- 3C-SiC (F-43m): DFT-LDA longitudinal wave speed cL in a polycrystal 12.21 km/s, transverse elastic wave velocity in the polycrystal 7.671 km/s, Debye temperature from elastic constants 1160 K; vs measured: longitudinal speed of sound 11.2 km/s (cubic), Debye temperature 1200 K (3C, quoted as acoustic-phonon Debye temperature, approximate); SiC (phase not stated): transverse speed of sound 7220 m/s (ceramic, sintered, high density plate, ultrasound)
- intermetallic CoCu (P-6m2): MEAM (force field) elastic stiffness coefficient c44 52.05 GPa
- InGa2AlSb2As2 (Cm): DFT (PBE) (remark: doubtful) arithmetic mean of the Voigt and Reuss shear moduli 28.78 GPa, VRH-averaged elastic modulus E 72.34 GPa, isotropic Poisson ratio (VRH) 0.257, calculated Vickers hardness (empirical relation) 4.345 GPa, longitudinal wave speed cL in a polycrystal 4.215 km/s, transverse elastic wave velocity in the polycrystal 2.411 km/s
- Al2CTe (R3m): r2SCAN meta-GGA (remark: doubtful: it includes the strain energy of another functional's geometry) E_form -0.06 eV atom⁻¹
- LiAgCl2 (Pmn21), neutral Cl interstitial, under +0.5% of biaxial strain in the (001) plane, 32-atom cell: DFT (PBE) maximum atomic displacement in the host lattice 1.516 Å
- NaCl-type SnSe(001) surface, 6.0 Å thick film: HSE06 hybrid DFT CBM depth below vacuum 3.11 eV; vs measured: SnSe (orthorhombic (GeS-type, Pnma)): electron affinity 4.03 eV ((100) face, photoemission plus optical absorption)
- GaP (gallium phosphide), (110) slab, 7.7 Å thick film: SCAN CBM depth below vacuum 4.18 eV; vs measured: electron affinity 3.74 eV ((110) face, photoemission ionisation energy less the band gap)
- NaCl-type HfC(001) surface, 7.0 Å thick film: DFT (PBE) work function Φ 3.91 eV; vs measured: HfC (Fm-3m): work function 3.47 eV (298 K)
- wurtzite CdTe(10-10) surface (P63mc), 12.1 Å thick film: GLLB-SC calculated band gap Eg 2.12 eV; vs measured: CdTe (P63mc): band gap 1.47 eV (film, UV-Vis absorption)
- Ir2PdNi3Si3 (Amm2): r2SCAN meta-GGA crystal density 11.28 g/cm3, mean NN distance 2.309 Å, a-axis length 3.628 Å, unit-cell parameter b 10.59 Å, c lattice constant 5.758 Å, mean interatomic distance between palladium and its 11 nearest neighbouring atoms 2.660 Å
- intermetallic Ni3Sn2Bi2 (C2/m): r2SCAN meta-GGA volume per atom 19.3 Å3/atom
- SnO2 (tin oxide) (P42/nmc), (100) slab, 14.4 Å thick film: DFT (PBE) specific surface energy 0.81 J/m²